PtCuIn₄ intermetallic (I422) was studied in r2SCAN+rVV10 (remark: doubtful: it includes the strain energy of another functional's geometry), where its ΔEf equals -0.27 eV per atom.
Sr3Al2S6 (I4/mmm) was studied in DFT-r2SCAN, where its ΔEf equals -1.85 eV per atom.
Pb5GeSe6 (C2/m) was studied in DFT (LDA) (remark: doubtful: it includes the strain energy of another functional's geometry), where its ΔEf equals -0.51 eV per atom.
Sr₃OTe₂ (P3̄m1) was studied in DFT-HSE06, where its ΔEf equals -1.98 eV per atom.
Within DFT-HSE06, ZrInSb2 (Amm2) (remark: doubtful: it includes the strain energy of another functional's geometry) is found to have a ΔEf of -0.43 eV per atom.
Within rev-vdW-DF2, the titanium platinum lead silicide Ti₄Pt₄Pb₃Si (Pmm2) (remark: doubtful: it includes the strain energy of another functional's geometry) is found to have a ΔEf of -0.58 eV per atom.
Within rVV10, BiSbTe₂Br₂ (Pm) is found to have a ΔEf of -0.57 eV per atom.
Sn₃GeSe₄ (Pm) was studied in SOGGA (remark: doubtful: it includes the strain energy of another functional's geometry), where its ΔEf equals -0.37 eV per atom.
Within mBEEF, CdIn2S4 (I4/m) is found to have a ΔEf of -0.62 eV per atom.
Within r2SCAN-L, ZrNiCuZn intermetallic (F4̄3m) is found to have a ΔEf of -0.28 eV per atom.
Within AM05, HfPd intermetallic (Cmcm) is found to have a ΔEf of -0.68 eV per atom. Experimentally, HfPd (Cmcm) has a formation enthalpy of -134.8 kJ/mol (high-temperature mixing calorimetry at 1400 K).
Within r2SCAN+rVV10, the lead tin oxide PbSnO₃ (R3̄) is found to have a ΔEf of -1.67 eV per atom.